{"formula": "C54 TiSi₂", "xc": "PBEsol", "cell volume per atom [Å^3/atom]": 13.8, "measured": "volume 14.14 Å³/atom (diffraction)"}
{"formula": "Sb₂SeTe₂", "case": "ultrathin sheet, -3% in-plane biaxial strain", "xc": "r2SCAN", "remark": "doubtful", "ionisation energy [eV]": 5.19}